1. TaSi2 (I4/mmm): r2SCAN+rVV10 elastic Debye temperature 558.2 K; vs experimental value: TaSi2 (P6222): Debye temperature 552 K (from elastic constants, resonant ultrasound)
2. C2Ge2PbSi3 (#8): DFT-PBEsol lattice constant a 10.96 Å, lattice constant b 3.081 Å, lattice constant c 8.619 Å, density 5.348 g/cm³, mean distance to the nearest neighbour 2.099 Å, β of the conventional cell 100.5 °
3. O6SnSr2Ti (#123): DFT-PBEsol volume 12.6 Å³/atom
4. YSc2In2N5 (Imm2): MACE-MPA-0 (machine-learned potential) (remark: without LO-TO splitting) top optical phonon 560 cm-1
5. ordered HgS0.25Se0.75 (#156), -2.4% (0001) biaxial strain: DFT-r2SCAN lattice constant a 4.228 Å, lattice constant c 14.50 Å, density 7.923 g/cm³, mean distance to the nearest neighbour 2.616 Å, shortest distance from Hg to its first shell of neighbours 2.546 Å, longest distance from Hg to its first shell of neighbours 2.667 Å
6. O6Pb2SnZr (#160): SevenNet-0 (machine-learned potential) (remark: without LO-TO splitting) top optical phonon 736 cm-1
7. ScB3O6 (C2): DFT-PBEsol (remark: doubtful: it includes the strain energy of another functional's geometry) energy of formation -2.74 eV/atom
8. CuHfTiSb3 (Pmm2): DFT-PBEsol density of states within about 0.2 eV of the Fermi level 0.654 states/eV per atom
9. argutite (GeO2): DFT-r2SCAN elastic constant C33 612.9 GPa, elastic constant C44 161.3 GPa, Poisson's ratio (Hill average) 0.265, longitudinal speed of sound in a polycrystal 8.750 km/s, transverse speed of sound in a polycrystal 4.946 km/s, elastic Debye temperature 775.7 K; vs experimental value: C33 599.4 GPa (single crystal, ultrasonics), C44 161.5 GPa (single crystal, ultrasonics), Poisson's ratio 0.256 (rutile, 293 K, Hill average of single-crystal elastic constants, ultrasonic pulse), longitudinal speed of sound 8.56 km/s (rutile, 298 K), transverse speed of sound 4.902 km/s (rutile, 293 K, Hill average of single-crystal elastic constants, ultrasonic pulse), Debye temperature 870 K (tetragonal)
10. N4Si2Zr (#6), uniaxial [010] strain of -1.2%: DFT (LDA) (remark: doubtful) hole mass (harmonic mean over directions) 1.443 m_e
11. AuCu3O2 (#166): DFT-PBEsol hole mass (harmonic mean over directions) 0.945 m_e, shear modulus (Hill average) 5.21 GPa, Young's modulus (Hill average) 15.41 GPa, elastic constant C11 136.6 GPa, elastic constant C12 115.4 GPa, elastic constant C13 128.7 GPa
12. GaIn2P3 (#44), using the In2GaAs3 cell parameters: DFT-PBEsol (remark: without LO-TO splitting) top optical phonon 306 cm-1
13. cubic K2SnCl6 (Fm-3m), +1% uniaxial strain along [111]: DFT-r2SCAN lattice constant a 10.02 Å, density 2.707 g/cm³, mean distance to the nearest neighbour 2.683 Å, shortest distance from Sn to its first shell of neighbours 2.442 Å, longest distance from Sn to its first shell of neighbours 2.442 Å, mean transverse strain -0.217 %; vs experimental value: unstrained K2SnCl6 (K2PtCl6 type, Fm-3m): a = 9.98 Å; unstrained K2SnCl6 (cubic, Fm-3m): density 2.71 g/cm³
14. As6BiNi8Sb (#42), uniaxial [001] strain of +3%: DFT-PBE lattice constant a 7.375 Å, lattice constant b 10.15 Å, lattice constant c 13.47 Å, density 8.227 g/cm³, mean distance to the nearest neighbour 2.464 Å, shortest distance from Sb to its first shell of neighbours 2.561 Å
15. rock-salt BrRb (#225): DFT-PBEsol mean electronic relative permittivity 2.589, long-wavelength refractive index (mean over directions) 1.609, birefringence (extraordinary less ordinary index) 0.000; vs experimental value: electronic permittivity 2.34 (298 K), refractive index 1.523 (long-wavelength limit, n infinity)
16. CuAu-type NiPt, spin-restricted: DFT-r2SCAN volume 12.9 Å³/atom
17. CoCuIn (P3m1): DFT (LDA) energy of formation 0.11 eV/atom
18. wurtzite MgO (#186), strained +3% in shear between [11-20] and [1-100]: DFT-PBEsol energy relative to the unstrained cell 1.558 meV/atom, shear stress 1.355 GPa
19. ordered MnS0.5Se0.5 (#166), (0001) in-plane biaxial strain of +4.5%, no out-of-plane cell relaxation: DFT-r2SCAN calculated smallest direct gap 2.232 eV
20. SnPtS2Se2 (P2/m): PBE+D3(BJ) calculated smallest direct gap 0.614 eV
21. Cr2KLaO6 (#123), external pressure of 4 GPa: DFT-PBE (remark: without LO-TO splitting) top optical phonon 568 cm-1
22. Ruddlesden-Popper F4MgRb2, using the Rb2MnF4 cell parameters: DFT-PBEsol (remark: doubtful) hole mass (harmonic mean over directions) 4.747 m_e
23. ordered W0.5Mo0.5 (#67), -0.8% (001) biaxial strain: DFT-PBE density of states within about 0.2 eV of the Fermi level 0.548 states/eV per atom
24. TaVGe2 (R-3m): DFT-PBEsol (remark: not the ground state) density of states within about 0.2 eV of the Fermi level 1.046 states/eV per atom, mean Fermi velocity 2.373 10⁵ m/s, spin polarisation near the Fermi level 32.90 %, largest spin moment on one atom 0.846 μB
25. 2H-CuInO2 (#194): PBE0 calculated band gap 2.26 eV
26. ordered Cs0.5K0.5 (#221), -1% (001) biaxial strain: DFT-r2SCAN density 1.453 g/cm³, mean distance to the nearest neighbour 5.037 Å, shortest distance from Cs to its first shell of neighbours 5.037 Å, longest distance from Cs to its first shell of neighbours 5.037 Å, strain normal to the (001) plane 2.115 %
27. Hg6SSe2Te3 (#156): PET-OMat-S (machine-learned potential) elastic constant C44 11.56 GPa
28. BiSbTe3, sheet: DFT-PBEsol electron affinity 4.39 eV
29. Cd3Se2Te (#156), +2% (0001) biaxial strain: bond-order (force field) lowest optical phonon at the zone centre (negative if imaginary) 47.15 cm⁻¹
30. Li2ZnCdP2 (P-4m2): DFT-PBE calculated band gap 0.95 eV
31. NbO6RuSr2 (#12), +2% [010] uniaxial strain, lateral dimensions fixed: DFT-PBEsol mean distance to the nearest neighbour 2.110 Å, shortest distance from Nb to its first shell of neighbours 1.972 Å, longest distance from Nb to its first shell of neighbours 1.992 Å
32. AlRu8W3 (#160), using the Nb3Ru8Al cell parameters: DFT-r2SCAN density of states within about 0.4 eV of the Fermi level 1.159 states/eV per atom